Calculated properties

In experiments on SO3 (P21/c), the volume is 13.78 Å³/atom (diffraction).
Task: estimate the r²SCAN+rVV10 result for monoclinic SO3 (sulfur(VI) oxide) in #14.
Answer: volume per atom 12.7 Å^3/atom

Q: What does r2SCAN give for cubic Al1 Pd3 in #221?
A: The volume per atom is 14.5 Å^3/atom.

Q: What does PBEsol give for orthorhombic Cs2 O5 P2 S1 in #44 (biaxially strained by -1% in the (001) plane)?
A: The volume per atom is 23.1 Å^3/atom.

Q: What does PBEsol give for ScInN2 in P4/nmm?
A: The volume per atom is 11.9 Å^3/atom.

Q: What does PET-OMat-S (machine-learned potential) give for tetragonal Ag1 In2 Li1 S4 in #82?
A: The volume per atom is 24.3 Å^3/atom.

In experiments on PbNb2O6 (R3m), the volume is 13.62 Å³/atom (diffraction).
Task: estimate the PBEsol result for monoclinic PbNb2O6 (lead niobate) in #12.
Answer: volume per atom 14.7 Å^3/atom

Q: What does PBEsol give for monoclinic C1 Hf1 N2 Ti6 Zr2 in #8?
A: The volume per atom is 14.9 Å^3/atom.

Q: What does PBEsol give for orthorhombic Au1 Ca2 Cu1 in #38?
A: The volume per atom is 23.7 Å^3/atom.

Task: estimate the PBEsol result for tetragonal Ge3 La2 Ru4 Zn1 in #115.
Answer: volume per atom 18.2 Å^3/atom

Task: estimate the HSE06+D3 result for orthorhombic CS2 (carbon bisulfide) in #64 (1.5 GPa).
Answer: volume per atom 23.8 Å^3/atom

Task: estimate the MACE-MPA-0 (machine-learned potential) result for rhombohedral ordered GeS0.5Se0.25Te0.25 in #160 (remark: doubtful: the cell's symmetry or starting geometry may have kept it from a lower structure).
Answer: volume per atom 22.4 Å^3/atom

Task: estimate the PET-OMat-S (machine-learned potential) result for TiMoN in P4/mmm.
Answer: volume per atom 12.1 Å^3/atom

Q: What does HISS give for orthorhombic ordered La2Se1.5S1.5 in #26?
A: The volume per atom is 26.7 Å^3/atom.

Task: estimate the PBEsol result for half-Heusler TaPtGa.
Answer: volume per atom 17.9 Å^3/atom

Task: estimate the PBEsol result for monoclinic Ca2 La1 O6 Ta1 in #12.
Answer: volume per atom 14.1 Å^3/atom

Task: estimate the HISS result for trigonal As3 In4 N1 in #156 (6 GPa).
Answer: volume per atom 22.8 Å^3/atom

Task: estimate the optB88-vdW result for rhombohedral Mo1 S4 Sn1 in #160.
Answer: volume per atom 20.8 Å^3/atom

Q: What does r2SCAN give for monoclinic Fe1 Ir2 Rh2 in #8 (remark: not the ground state)?
A: The volume per atom is 13.7 Å^3/atom.

In the lab, unstrained Na (Im-3m) shows a volume of 37.71 Å³/atom (5 K, diffraction).
Task: estimate the MACE-MPA-0 (machine-learned potential) result for bcc elemental sodium (biaxially strained by -0.75% in the (111) plane).
Answer: volume per atom 36.2 Å^3/atom

Q: What does r2SCAN give for rhombohedral ordered Sn0.5Ge0.2Si0.3 in #160?
A: The volume per atom is 27.9 Å^3/atom.

Task: estimate the PET-MAD-S 1.6 (machine-learned potential) result for rhombohedral Al5 As5 In2 Sb2 in #160.
Answer: volume per atom 26.2 Å^3/atom

Q: What does LDA give for rhombohedral ordered Al0.5Ga0.5 in #166?
A: The volume per atom is 16.3 Å^3/atom.

Task: estimate the OFR2 result for rhombohedral Ca2 O5 Zn3 in #160.
Answer: volume per atom 13.9 Å^3/atom

In the lab, unstrained ZnCN2 (I-42d) shows a volume of 13.16 Å³/atom (293 K, diffraction).
Q: What does HSE06 give for tetragonal ZnCN2 (zinc carbodiimide) in #122 (under uniaxial strain of -1% in the [110] direction)?
A: The volume per atom is 13.4 Å^3/atom.

Q: What does optB88-vdW give for trigonal Ba1 Mg2 S3 in #164?
A: The volume per atom is 22.5 Å^3/atom.

When LiBeN (P21/c) is measured, the volume is 8.58 Å³/atom (diffraction).
Q: What does r2SCAN give for LiBeN in P21/c?
A: The volume per atom is 8.4 Å^3/atom.

Task: estimate the MACE-MPA-0 (machine-learned potential) result for CaInO2Br in C2/m.
Answer: volume per atom 19.7 Å^3/atom

Q: What does PET-OMAD-S (machine-learned potential) give for Sn2Zn2Se3Te in Cm?
A: The volume per atom is 27.1 Å^3/atom.

In experiments on unstrained LaH2 (Fm-3m), the volume is 15.09 Å³/atom (diffraction).
Q: What does r2SCAN give for fluorite-type lanthanum dihydride (biaxially strained by +2% in the (110) plane)?
A: The volume per atom is 15.6 Å^3/atom.

Q: What does PET-OMat-S+D3(BJ) (machine-learned potential) give for monoclinic As1 I2 P1 Te2 in #6?
A: The volume per atom is 30.5 Å^3/atom.

Task: estimate the PET-OMAD-S (machine-learned potential) result for monoclinic Mg1 Pb2 S4 Sn1 in #10.
Answer: volume per atom 23.1 Å^3/atom

As measured, As1 Ba2 (I4/mmm) has a volume of 38.07 Å³/atom (diffraction).
Q: What does r²SCAN-L give for cubic As1 Ba2 in #225?
A: The volume per atom is 39.9 Å^3/atom.